compound; symmetry; system; theory; remark; result; observed
Ti2AlC MAX phase; P63/mmc; -; HSE06+D3; -; "shear modulus of a randomly oriented polycrystal 145 GPa; tensile modulus (isotropic) 338 GPa; Poisson's ratio (polycrystalline average) 0.165; C11 373 GPa; C12 74.4 GPa; C13 69.9 GPa"; shear modulus 118 GPa (polycrystal, ultrasonic speeds of sound), Young's modulus 277 GPa (MAX phase), Poisson's ratio 0.169 (300 K, resonant ultrasound spectroscopy)
scheelite SrWO4; I41/a; -; PBEsol; -; "a 5.404 Å; length of lattice vector c 11.840 Å"; a = 5.4, c = 11.91 Å (scheelite type)
double perovskite Cs2TlAgBr6; -; -; r2SCANh; -; cell volume per atom 34.5 Å3/atom; -
Pb4Ga4GeS12; P-42_1c; -; PBE0; -; cell volume per atom 24.5 Å3/atom; volume 23.43 Å³/atom (293 K, diffraction)
LiCa3OsO6; R-3c; -; r2SCAN+rVV10; -; cell volume per atom 11.9 Å3/atom; volume 12.17 Å³/atom (290 K, diffraction)
zircon-type neodymium vanadate; -; on the r2SCAN structure; r2SCAN0; 4f levels left out; theoretical lowest direct bandgap 5.57 eV; band gap 3.72 eV (zircon, single crystal, optical absorption)
Zn3In2S6; P3m1; -; vdW-DF-cx; -; cell volume per atom 21.3 Å3/atom; volume 22.29 Å³/atom (diffraction)
marcasite-type iron diselenide; -; -; revTPSS; -; E_form -0.37 eV atom⁻¹; formation enthalpy -108.7 kJ/mol, or -0.37553 eV/atom (298 K)
pyrite-type manganese ditelluride; -; -; r2SCANh; -; E_form -0.51 eV atom⁻¹; formation enthalpy -30 kcal/mol (298 K)
rhombohedral titanium trifluoride; R-3c; -; r2SCAN0; -; total magnetic moment per atom 0.25 μB/atom; -
2-manganese tetraphosphide; -; -; r2SCAN+D3; -; "a 5.071 Å; lattice parameter b 5.783 Å; length of lattice vector c 5.816 Å; lattice angle α 107.25 degrees; angle between the a and c axes 115.90 degrees; γ 93.79 degrees"; a = 5.861, b = 5.104, c = 5.836 Å (diffraction, on the paper's own axes)
hcp Ru; P63/mmc; -; vdW-DF2; -; "C33 507 GPa; C44 145 GPa; C66 153 GPa"; C33 626 GPa (single crystal, 295 K, picosecond acoustics), C44 189.2 GPa (hexagonal, single crystal, 293 K, ultrasonic), C66 187.4 GPa (hexagonal, single crystal, 298 K)